{"compound": "Li3Ni2Cr3O8", "space_group": "F222, orthorhombic", "method": "r²SCAN+U", "magnetic moment [μ_B/atom]": 0.0}
{"compound": "CsAgHfF6", "space_group": "P4/nmm, tetragonal", "method": "r²SCAN", "magnetic moment [μ_B/atom]": 0.0}
{"compound": "EuAgAs", "space_group": "P63/mmc, hexagonal", "method": "r²SCAN", "magnetic moment [μ_B/atom]": 2.3, "experimental value": "saturation moment per atom 2.25 μB (single crystal, in a saturating field, along c, 2 K, dc magnetization at 9 T)"}
{"compound": "CdZnCl4", "space_group": "Cmcm, orthorhombic", "method": "r²SCAN+rVV10", "magnetic moment [μ_B/atom]": 0.0}
{"compound": "greigite (Fe3S4)", "space_group": "Fd-3m", "method": "r²SCAN+rVV10", "magnetic moment [μ_B/atom]": 0.6, "experimental value": "saturation moment per atom 0.5343 μB (powder, 5 K, magnetometry)"}
{"compound": "Na4BaO3", "space_group": "P3m1, trigonal", "method": "r²SCAN", "magnetic moment [μ_B/atom]": 0.0}
{"compound": "Rb2TaAgPo4", "space_group": "C2", "method": "r²SCAN+rVV10", "magnetic moment [μ_B/atom]": 0.0}
{"compound": "Ba4Pd5Zn3", "space_group": "Amm2, orthorhombic", "method": "r²SCAN", "magnetic moment [μ_B/atom]": 0.0}